DFT (PBEsol) predicts that YLaAl4 (space group F-43m, No. 216) has a ΔEf of -0.51 eV per atom.
SevenNet-l3i5 (machine-learned potential) gives Cs3KRb2O6 (space group Imm2, No. 44) (-1.2% biaxial strain in the (001) plane) a strain energy of 1.117 meV atom⁻¹ and a ⟨σ∥⟩ (tension positive) of -0.600 GPa.
HSE06 hybrid DFT predicts that BaSiBr6 (space group Fm-3m, No. 225) has a density of 3.080 g/cc, an average nearest-neighbour interatomic distance of 2.493 angstrom, a cell length a of 11.16 angstrom and a mean radius of the first coordination shell around the bromine site of 2.394 angstrom.
PBEsol+U gives BaAuNiF6 (space group C2, No. 5) (remark: doubtful: the cells may be in different spin or electronic states, so their differences needn't come from the stated change) a net magnetization of 0.11 μB per atom.
HSE06 hybrid DFT predicts that NaAg2AlF6 (space group Fm-3m, No. 225) has a theoretical energy gap of 4.38 eV.
r2SCAN meta-GGA predicts that ScCoC (space group P42/mmc, No. 131) (spins alternating (110) planes) (remark: doubtful: it includes the strain energy of another functional's geometry) has an E − E(FM start) of -53.40 meV per Co atom.
MS2 predicts that Co4Ga3Sn (space group P4/mmm) (-1.5% uniaxial strain along [100]) has a theoretical energy gap of 0.00 eV.
r2SCAN meta-GGA gives K2Li3Br5 (space group C2/m) an electron effective mass m* of 0.38 m₀.
vdW-DF predicts that In3Te4 (space group R-3m) (+1.5% uniaxial strain along [0001]) has a density of electronic states g(E) within roughly 0.2 eV on either side of the Fermi level of 0.201 states/eV per atom.
r2SCAN+SOC gives RbUO3Cl (space group P21/m, No. 11) a V/N of 21.2 Å3/atom. Measurements on RbUO3Cl (P21/m) find a volume of 20.88 Å³/atom (296 K, diffraction).
HISS gives CaIrPd (space group Imma) (on the lattice of CaIrNi) a theoretical energy gap of 0.00 eV.
optB88-vdW gives C4H9Sb7 (space group P21/m, No. 11) (remark: doubtful: it includes the strain energy of another functional's geometry) a ΔEf of 0.29 eV per atom.
HSE06 hybrid DFT predicts that In3Se (space group I4/mmm, No. 139) has a density of electronic states g(E) within roughly 0.2 eV on either side of the Fermi level of 0.321 states/eV per atom and an energy relative to the Imm2 phase of 86.08 meV atom⁻¹.
PBEsol+DMFT predicts that Ti6C (space group P-31m, No. 162) (on the lattice of Sc6C) has a max. long-lived d moment (PM state) of 0.266 Bohr magnetons, a maximum instantaneous local moment of a d shell of 1.681 Bohr magnetons and a mass enhancement m*/m of 1.319.
DD-r2SCANH predicts that K2OsO2F4 (space group C2/m) has a theoretical energy gap of 5.71 eV.
r2SCAN meta-GGA gives Co3Ni3Cu (space group Cm, No. 8) a density of 9.204 g/cc, an average nearest-neighbour interatomic distance of 2.446 angstrom, a cell length a of 8.283 angstrom, a lattice parameter b of 2.459 angstrom, a lattice constant c of 7.419 angstrom and a lattice parameter β (conventional cell) of 96.17 °.
HSE06 hybrid DFT predicts that orthorhombic SrCuO2 (-1% uniaxial strain along [010]) has a net magnetization of 0.25 μB per atom.
optB88-vdW predicts that rhombohedral Sb (space group R-3m, No. 166) (+4.5% shear strain between [11-20] and [0001]) has a strain energy of 5.410 meV atom⁻¹ and a τ_shear of 1.170 GPa.
HISS gives AgNi2IO6 (space group R3) (+2% biaxial strain in the (0001) plane, other dimensions held) (remark: not the ground state) a maximum site-projected spin moment of 1.810 Bohr magnetons, a strain energy of 9.808 meV atom⁻¹ and a ⟨σ∥⟩ (tension positive) of 6.559 GPa.
r2SCAN+SOC gives HfFeBC (space group P4/nmm, No. 129) (+3% biaxial strain in the (001) plane) (remark: not the ground state) a density of electronic states g(E) within roughly 0.2 eV on either side of the Fermi level of 0.306 states/eV per atom, a maximum site-projected spin moment of 1.651 Bohr magnetons and a maximum absolute local orbital moment of 0.039 Bohr magnetons.
r2SCAN meta-GGA predicts that Fe6AlSnC2 (space group Fm-3m, No. 225) has a net magnetization of 1.14 μB per atom.
AM05 gives VCr2AlB4 (space group Pmmm, No. 47) a theoretical energy gap of 0.00 eV.
DFT (PBEsol) gives Cd3HfRh8 (space group P3m1, No. 156) a density of electronic states g(E) within roughly 0.4 eV on either side of the Fermi level of 0.767 states/eV per atom.
B3LYP gives Rb2NaFeBr6 (space group Immm, No. 71) (spins up-up-down) a theoretical energy gap of 2.46 eV.